Computed values

| crystal | symmetry | case | functional | remark | result | experimental value |
|---|---|---|---|---|---|---|
| Ba5Hf4O13 | I4/mmm | - | PBEsol | - | conduction-band effective mass 0.48 mₑ | - |
| cadmium polonide | F-43m | - | PBEsol0 | doubtful: the run may have ended in a false, metastable or unconverged electronic or spin state | computed smallest direct gap 0.493 eV | - |
| zinc sulphide | P3m1 | - | HSE06 | - | volume per atom 20.0 Å³ per atom | ZnS (16-layer polytype, P63mc): volume 19.78 Å³/atom (diffraction) |
| Hf2NbGa2 | P4/mbm | on the lattice of Ta2NbGa2 | r2SCAN | - | mean NN distance 2.549 Å; average nearest-neighbor distance at the 6-coordinate Hf site 2.694 Å | - |